Within DFT-PBEsol, Mo2Al in I4/mmm is found to have a volume of 15 Å³ per atom.
Within WC, VTeF2 in P4/mmm (remark: not the ground state) is found to have a volume of 19 Å³ per atom.
Ga2NP in P3m1 (P3m1-type order, 38% pairs of dissimilar atoms) was studied in PET-OMat-S (machine-learned potential), where its volume equals 16 Å³ per atom.
When HfO2 (P21/c) at ambient pressure is measured, the volume is 11.53 Å³/atom (diffraction). Within WC, monoclinic HfO2 (pressurized to 6 GPa) is found to have a volume of 11 Å³ per atom.